r²SCAN gives tetragonal BeZnSnPbP₄ in I4̄ a cell volume per atom of 21.7 A^3/atom.
GGA-PBEsol predicts that MgZnCl4 in I-4 (remark: doubtful) has a cell volume per atom of 27.8 A^3/atom.
GGA-PBEsol gives cubic Ag₄ICl₃ in Pm3̄m a cell volume per atom of 22.0 A^3/atom.
HSE predicts that monoclinic Pt₄Si₃Ge in Pm has a cell volume per atom of 15.3 A^3/atom.
r2SCAN+rVV10 gives orthorhombic RuRh₅ in Cmmm a cell volume per atom of 13.6 A^3/atom.
BLYP predicts that Y6In2GaP3 in C2/m (+1% biaxial strain in the (010) plane) has a cell volume per atom of 27.2 A^3/atom.
WC gives CaS2 in Cmcm a cell volume per atom of 23.4 A^3/atom.
PBEsol+D3(BJ) gives BeCu2Cl4 in I-42m (at 8 GPa) a cell volume per atom of 16.0 A^3/atom.
r2SCAN+rVV10 gives tetragonal Au₂Cu₂SnSb in I4mm a cell volume per atom of 18.1 A^3/atom.
rVV10 gives monoclinic Si₂STe₃ in Cm a cell volume per atom of 32.9 A^3/atom.
GGA-PBEsol gives tetragonal VNb₂Pt in P4₂/mmc a cell volume per atom of 15.9 A^3/atom.
DFT-LDA gives CaInAlF6 in P312 a cell volume per atom of 15.8 A^3/atom.
r²SCAN gives NaAuBaTeSe in P2 (-1.6% uniaxial strain along [010]) a cell volume per atom of 32.9 A^3/atom.
PET-MAD-S 1.6 (machine-learned potential) predicts that rhombohedral Ga₃AlP₂As₂ in R3m (under biaxial strain of +2% in the (112̄0) plane) has a cell volume per atom of 22.2 A^3/atom.
r2SCAN+rVV10 gives WTiMo2Te8 in Pmm2 (at 2 GPa) a cell volume per atom of 24.7 A^3/atom.
DFT-LDA predicts that Ru2N in P63/mmc has a cell volume per atom of 10.6 A^3/atom.
GGA-PBEsol predicts that orthorhombic Zr₃SeS in Cmcm has a cell volume per atom of 19.8 A^3/atom.
GGA-PBEsol predicts that tetragonal TiV₅W₂ in I4/mmm has a cell volume per atom of 14.0 A^3/atom.
GFN1-xTB (tight binding) predicts that CSi5 in I-4m2 has a cell volume per atom of 17.9 A^3/atom.
As measured, Sn (Fd-3m) has a volume of 34.19 Å³/atom (diffraction). HSE gives α-tin in Fd3̄m a cell volume per atom of 35.2 A^3/atom.
Stillinger-Weber (force field) gives Cd3Zn3S2Se4 in P3m1 (-1.6% uniaxial strain along [1-100]) a cell volume per atom of 24.0 A^3/atom.
GGA-PBEsol gives BaAg4Sb2 in R-3m a cell volume per atom of 23.6 A^3/atom.
r²SCAN gives Zr2Ti3VO2 in Imm2 (-2.4% uniaxial strain along [010]) a cell volume per atom of 14.2 A^3/atom.
HSE predicts that hexagonal ZrWIr₆ in P6̄m2 has a cell volume per atom of 14.7 A^3/atom.
r2SCAN+rVV10 gives orthorhombic TaNiCo₂Cu₂ in Imm2 a cell volume per atom of 11.9 A^3/atom.
r2SCAN+SOC gives monoclinic Rb₂NaInI₄ in P2/m a cell volume per atom of 44.5 A^3/atom.
When unstrained MnAlGe (P4/nmm) is measured, the volume is 15.15 Å³/atom (diffraction). SevenNet-0 (machine-learned potential) predicts that C38-type manganese aluminum germanide (+2% uniaxial deformation along [001]) has a cell volume per atom of 15.1 A^3/atom.
In experiments on unstrained VIr (P4/mmm), the volume is 13.79 Å³/atom (diffraction). HSE gives L10 VIr (under biaxial strain of +1% in the (100) plane) a cell volume per atom of 13.6 A^3/atom.
GGA-PBEsol predicts that tetragonal Rh₂PtIn in I4/mmm has a cell volume per atom of 15.2 A^3/atom.
In the lab, Ta2O5 (Pmmm) at ambient pressure shows a volume of 12.73 Å³/atom (diffraction). PET-OMat-S (machine-learned potential) gives orthorhombic Ta₂O₅ (tantalum pentoxide) in Pmmn (at 5 GPa) a cell volume per atom of 13.8 A^3/atom.
SevenNet-0 (machine-learned potential) predicts that tetragonal AgLa₃Y₂ in P4/mmm has a cell volume per atom of 33.1 A^3/atom.
r2SCAN-L gives tetragonal Mg₂SnSiN₄ in I4̄2m (at 20 GPa) a cell volume per atom of 10.9 A^3/atom.